Computed values

Formula; Space group; System; experimental value; Functional; Result
VCo₃N; #221; (001) plane strained biaxially by +1%; -; DFT (PBEsol); "DOS within ~0.2 eV of E_F 1.147 states/eV per atom; spin polarization P close to the Fermi level 36.17 %; highest spin moment of any atom 1.290 μB"
Ti₂TaMoSe₈; #25; (010) plane strained biaxially by +2.4%; -; DFT-LDA; "DOS within ~0.4 eV of E_F 0.570 states/eV per atom; strain energy E_s 14.09 meV per atom; average in-plane stress (tensile positive) 4.487 GPa"
Na₄PtO₄; #87; -; -; r2SCAN meta-GGA; DOS within ~0.2 eV of E_F 1.042 states/eV per atom
RuNiCuAl; #99; [001] axis strained uniaxially by -1%; -; RPBE; "DOS within ~0.2 eV of E_F 1.076 states/eV per atom; average v_F 2.452 10⁵ m/s; strain energy E_s 0.373 meV per atom; uniaxial stress (+ tensile, − compressive) -0.960 GPa"
trigonal Cs3Sb2Br9; P-3m1; -; volume 37.80 Å³/atom (diffraction); PET-OMat-S (machine-learned potential); atomic volume 41 Å³/atom
MgGeO₃; #8; -; -; r2SCAN meta-GGA; effective mass of electrons 0.28 m_e
CdZn₂S₃; #156; [11̄00] axis strained uniaxially by -3.6%; -; r2SCAN meta-GGA; "lattice parameter along the a axis 3.819 Å; lattice parameter c 19.54 Å; density 4.451 g/cm3; mean nearest-neighbor separation 2.352 Å; shortest S–neighbor distance in the first coordination shell 2.316 Å; largest S–ligand distance in the first coordination shell 2.526 Å"
ordered InGa₀.₅Al₀.₅O₃; #187; (0001) plane strained biaxially by -0.5%; -; DFT (PBE); static k value 12
MgO; #216; -; -; rigid-ion Morse (force field); energy relative to wurtzite 23.48 meV per atom
KIn₂CSb; #99; +3% (001) biaxial strain, out-of-plane dimension fixed; -; DFT (PBE); "DOS within ~0.2 eV of E_F 0.370 states/eV per atom; average in-plane stress (tensile positive) 2.338 GPa"
ordered K₀.₅Li₀.₅HS; #115; at 12 GPa; -; r2SCAN meta-GGA; effective mass of electrons 0.29 m_e
Ge4SSe2Te; Pm; -; -; rev-vdW-DF2; atomic volume 24 Å³/atom